Simulation summary

PET-OMat-S (machine-learned potential) gives HfGeO4 [Pmmm] a mean atomic volume of 11.4 Å3/atom. Measurements on HfGeO4 (I41/a) find a volume of 10.34 Å³/atom (diffraction).

r2SCAN predicts that Ta3Nb3Ru2 [I4mm] has a mean atomic volume of 16.8 Å3/atom.

LDA gives Ca1 Ir1 La1 Ni1 [Amm2] a mean atomic volume of 21.2 Å3/atom.

PET-OMAD-S (machine-learned potential) gives Y2ZrScP2 [Immm] a mean atomic volume of 20.1 Å3/atom.